Ta$_3$CrTe$_4$Se$_4$, freestanding sheet by r²SCAN (remark: not the ground state; doubtful: it includes the strain energy of another functional's geometry) => energy of mixing from Ta3CrSe8 and Ta3CrTe8 as such sheets 5.017 meV/atom
Au5Sn in R32, Cd substituting for Sn, 1 in 4 by r²SCAN (remark: doubtful: it includes the strain energy of another functional's geometry) => substitution energy -0.30 eV
MgZn$_2$Se$_3$ in P3m1, neutral Mg self-interstitial (Mg$_\text{i}$), 24-atom simulation cell, with respect to the elemental phases by PBEsol => formation energy 1.61 eV
In$_2$AlSb$_3$ in P3m1, In-site Ge (GeIn) (site 2 of 2), dopant: Ge, 25% by r²SCAN => lattice constant a 4.568 Å, lattice constant c 10.85 Å, mean distance from the doped site to its 4 nearest neighbours 2.704 Å, change in volume per atom -1.705 %
PtS$_2$ in P$\bar{3}$m1, freestanding sheet, 1L by r²SCAN => electron affinity 4.61 eV
2H-SnS$_2$ in P$\bar{3}$m1, freestanding sheet, thickness of 4 layers by optB88-vdW => calculated smallest direct gap 1.499 eV; vs measured: bulk SnS2 (P-3m1): smallest direct gap = 2.88 eV (optical measurement)
BN in F-43m, (110) surface, 5.1 Å film by HSE06@PBE => electron affinity 3.33 eV; vs measured: BN (cubic, F-43m): electron affinity = -0.3 eV
LaSbTe in P4/nmm, (001)-oriented surface, 9.4 Å thick film by optB88-vdW (remark: doubtful) => density of states within about 0.2 eV of the Fermi level 0.153 states/eV per atom
LuOF in R$\bar{3}$m by PBEsol+D3(BJ) => calculated smallest direct gap 5.141 eV
ordered W$_{0.75}$Mo$_{0.25}$S$_{1.25}$Se$_{0.75}$ in Cm, Se-site Bi (BiSe) (site 1 of 3), substitution level 1/6 by LDA (remark: doubtful: it includes the strain energy of another functional's geometry) => substitution energy 2.40 eV
ZrTa$_3$C$_4$ in Pm$\bar{3}$m by LDA (remark: doubtful: it includes the strain energy of another functional's geometry) => formation energy -0.77 eV/atom
Pb2Sn4Se3Te3 in P2/m, In substituting for Sn (site 2 of 2), 1 in 8 by r²SCAN => calculated gap between filled and empty levels 0.000 eV
ordered InGa$_{0.5}$Al$_{0.5}$O$_3$ in R3, neutral In antisite on the Al site (InAl), cell size N$_{atoms}$ = 40 by PBE => mean outward shift of the defect site's first shell of neighbours 0.173 Å, largest shift of a host atom 0.214 Å
TiNbO$_4$ in I$\bar{4}$m2, (100)-oriented surface, 5.9 Å thick film by CHGNet 0.3.0 (machine-learned potential) => surface energy 0.46 J/m2
Cd$_2$PbBr$_6$, freestanding sheet by r²SCAN => electron affinity 3.40 eV
ScAl$_2$B$_5$N$_8$ in Cm by r²SCAN => mean distance from Al to its 4 nearest neighbours 1.825 Å, mean distance from Sc to its 4 nearest neighbours 1.978 Å